First-principles data

Crystal, Symmetry, System, Method, Remark, Result, experiment
CaMnSiO₅, C2/c, neutral O monovacancy, r2SCAN meta-GGA, -, vacancy-induced change in total magnetic moment 0.00 μB, -
Rb4MgO3, P-1, -, HSE06 hybrid DFT, -, computed E_gap 2.72 eV, -
KCa₃Pb₃Cl₁₃, R3, -, r2SCAN meta-GGA, -, incompressibility 28 GPa, -
SrCaAlTaO₆, I4̄, -, r2SCAN meta-GGA, -, formation energy from the elements -3.36 eV/atom, -
Zn₈Hf₁₂N₉, P3̄, (0001)-oriented surface, r2SCAN meta-GGA, -, E_surf 0.72 J/m², -
ScNiAl, Pnma, "(101)-oriented surface, non-spin-polarized", r2SCAN meta-GGA, -, E_surf 1.59 J/m², -
double perovskite Sr₂CdTeO₆, -, -, HSE06 hybrid DFT, -, computed E_gap 3.62 eV, "band gap = 3.8 eV (powder, diffuse reflectance)"
Mn₈Pt₇Be, I4/mmm, -, r2SCAN meta-GGA, -, maximum local magnetic moment 3.94 μB; Js 0.00 T; spin polarization ratio at the Fermi energy (absolute value) 0.00 %; ferromagnetic stabilization energy relative to the lowest competing magnetic order -134 meV per magnetic atom, -
GaSbO4, P21/c, (011) surface, "HSE06, as a correction to r2SCAN+rVV10", -, HSE06-calculated ionization energy (IE) 9.11 eV; HSE06 electron affinity 5.95 eV, -
C₄₉O, R3m, -, HSE06 hybrid DFT, -, formation energy from the elements 0.18 eV/atom, -
CaSb2O4, P42/mbc, -, r2SCAN meta-GGA, -, "computed smallest direct band-gap energy Eg,dir 2.96 eV", -
CaMgIrCu3, R3m, -, r2SCAN meta-GGA, -, net magnetic moment μ 0.00 μ_B/atom, -
TiNbMnFe, F-43m, -, r2SCAN meta-GGA, -, atomic volume 13.5 Å^3/atom, -
BaSnN₂, P4/nmm, -, HSE06 hybrid DFT, -, formation energy from the elements -0.18 eV/atom, -
Mg3Pt5Ge, P4/nmm, -, r2SCAN meta-GGA, -, net magnetic moment μ 0.00 μ_B/atom, -
Cu₂CdGe₃S₈, R3̄m, -, HSE06 hybrid DFT, -, computed E_gap 0.99 eV, -
CaO, I4/m, -, r2SCAN meta-GGA, -, atomic volume 15.1 Å^3/atom, CaO (Fm-3m): volume = 13.91 Å³/atom (diffraction)
CuV2O6, P-1, (001) surface, r2SCAN+U, -, E_surf 0.63 J/m², -
Ca₅Sn₂As₆, Pbam, -, r2SCAN+rVV10, -, formation energy from the elements -1.04 eV/atom, -
AuTaO₄, Cmmm, -, HSE06 hybrid DFT, -, computed E_gap 2.62 eV, -
La₂Bi₄O₉, P1, -, HSE06 hybrid DFT, -, computed E_gap 3.29 eV, -
Pd₂S₃, Pmmn, -, r2SCAN+rVV10, -, calculated density 4.84 g/cm^3; decomposition energy ΔEd (compound minus competing phases) 88 meV/atom; cohesive energy (E_coh) 3.91 eV/atom, -
Ta3Os, P4/nmm, -, r2SCAN meta-GGA, -, formation energy from the elements -0.30 eV/atom, -
Cu4Si4As4SeS3, R3m, (10-14) surface, r2SCAN meta-GGA, may be polar, E_surf 0.67 J/m², -
Sr2BeAs2, Ibam, (010) surface, r2SCAN+rVV10, -, E_surf 0.59 J/m², -
MgNi₂Bi, Fm3̄m, -, r2SCAN meta-GGA, -, incompressibility 103 GPa, -
Ca₃NiP₂, Pnma, -, r2SCAN+rVV10, -, formation energy from the elements -1.08 eV/atom, -
CaTcSiO5, C2/c, -, r2SCAN meta-GGA, -, incompressibility 133 GPa, -
TiSi₂O₆, C2/m, (110)-oriented surface, r2SCAN meta-GGA, -, ionization potential 7.99 eV, -
Sc2Ge2O7, Fd-3m, -, HSE06 hybrid DFT, -, formation energy from the elements -2.64 eV/atom, -
Sm6Os5Be7, P63/mcm, -, r2SCAN meta-GGA, -, calculated density 10.65 g/cm^3; decomposition energy ΔEd (compound minus competing phases) 141 meV/atom; total density of states (TDOS) at EF 0.51 per eV per atom, -
CoTiN₂, I4̄2d, -, r2SCAN meta-GGA, -, net magnetic moment μ 0.00 μ_B/atom, -